Computed values

## ordered Sn₀.₅Si₀.₅O₂ [Cmmm], ε_biax = +2% in the (010) plane
DFT (PBE) results
longest Si bond length in the first coordination shell: 1.902 Å
relative change in the (010) interplanar spacing: -0.409 %

## In₃Mn₂FeO₉ [Cmc2₁]
PBE+U results
highest spin magnetic moment among all atomic sites: 4.200 μB

## rhombohedral tetraaluminium tricarbide [R-3m], ε_biax = -1.5% in the (0001) plane
CHGNet 0.3.0 (machine-learned potential) results
volume per atom: 11 Å³ per atom
experimental value: unstrained Al4C3 (R-3m): volume = 11.42 Å³/atom (diffraction)

## Ta₂ZnSn [Pmmm], ε_biax = +0.8% in the (001) plane
SCAN results
D(E) averaged from about 0.2 eV below to about 0.2 eV above EF: 0.503 states/eV per atom

## Pb₂FeNbO₆ [P4/mmm], uniaxial ε_[001] = +2%, ε⊥ = 0
DFT (PBE) results
remark: not the ground state
net magnetization: 0.4 Bohr magnetons per atom

## NdIrGe₃ [I4mm]
DFT (PBEsol) results
D(E) averaged from about 0.2 eV below to about 0.2 eV above EF: 1.181 states/eV per atom
spin polarization near the Fermi level: 76.56 %
highest spin magnetic moment among all atomic sites: 3.066 μB

## ordered Sn₀.₂₅Ge₀.₂₅Si₀.₅O₂ [Immm], in the TiGeSi₂O₈ lattice
r2SCAN meta-GGA results
calculated min. direct gap: 3.925 eV

## ordered Si₀.₅Ge₀.₅ [Pm], ε_[010] = +1.6%, uniaxial
optB86b-vdW results
volume per atom: 22 Å³ per atom

## NaLi₂Bi₃S₆ [C2/m], ε_biax = +3% in the (010) plane
DFT (PBE) results
lattice parameter along the a axis: 7.174 Å
b: 11.86 Å
lattice parameter c: 7.114 Å
density ρ: 4.990 g cm⁻³
mean nearest-neighbor separation: 2.775 Å
shortest S nearest-neighbour distance: 2.695 Å

## ordered In₀.₅Ga₀.₅N [P3m1]
revPBE results
volume per atom: 14 Å³ per atom

## cubic perovskite potassium trifluoronickelate
r2SCAN meta-GGA results
volume per atom: 13 Å³ per atom

## ordered Sn₀.₅Ge₀.₅Si₂N₄ [Pm]
rVV10 results
me*: 0.41 m0